Computed values

With CHGNet 0.3.0 (machine-learned potential), we obtain for an ultrathin sheet of GeSSe (uniaxially strained in-plane by -2.4%, normal to a shortest lattice vector) a strain energy of 2.391 meV/atom and a uniaxial stress (tension positive) of -0.845 N/m.

Calculations on Pb3Ge5 (lead germanide) in P3m1, no. 156 with GGA-PBE yield a formation energy of 0.23 eV atom⁻¹.

With GGA-PBE, we obtain for SrCu2Sb2 (strontium copper antimonide) in P-4m2, no. 115 a formation energy of -0.08 eV atom⁻¹.

With GGA-PBE, we obtain for 3C-silicon carbide a theoretical E_g of 1.37 eV. Measurements on it find a band gap of 2.2 eV (3C, 298 K).

Calculations on an ultrathin sheet of SbAsN2 with GGA-PBE yield a theoretical minimum direct energy gap of 1.853 eV.

With MACE-MPA-0 (machine-learned potential), we obtain for intermetallic Rh4Ti3Al in Im-3m, no. 229 an elastic constant C11 of 171.2 GPa, an elastic constant C12 of 178.9 GPa and an elastic constant C44 of 64.24 GPa.

Calculations on TaNiSi2 (tantalum nickel silicide) in P4/mmm, no. 123 with GGA-PBE yield a N(E) within ~0.2 eV of E_F of 0.611 states/eV per atom and a mean magnitude of the group velocity on the Fermi surface of 4.057 10⁵ m/s.

Calculations on intermetallic NiCu2 in I4/mmm, no. 139 ((001)-plane biaxial strain: +1.6%) with r2SCAN meta-GGA yield a mean magnitude of the group velocity on the Fermi surface of 4.971 10⁵ m/s, a strain energy of 2.173 meV/atom and a mean in-plane stress σ_∥ (positive = tensile) of 1.740 GPa.

With GGA-PBEsol, we obtain for LaCuOSe in P4/nmm (+1% uniaxial strain along [100]) an average volume per atom of 17.5 Å3/atom. Measurements on unstrained LaCuOSe (P4/nmm) find a volume of 18.19 Å³/atom (diffraction).

Calculations on AlF3 in Pm-3m (+2% biaxial strain in the (001) plane, other dimensions held) with r2SCAN meta-GGA yield a nearest-neighbor distance averaged over all atoms of 1.814 Å, a shortest F–neighbor distance in the first coordination shell of 1.796 Å and a distance from fluorine to the furthest atom in its first coordination sphere of 1.832 Å.

With GGA-PBE, we obtain for B2 AlIr in Pm-3m, no. 221 an average volume per atom of 13.7 Å3/atom.

Calculations on YSc6InN8 in Cmmm (+1.5% biaxial strain in the (001) plane) with GGA-PBE yield a distance from scandium to the furthest atom in its first coordination sphere of 2.340 Å and an out-of-plane strain normal to (001) of -0.721 %.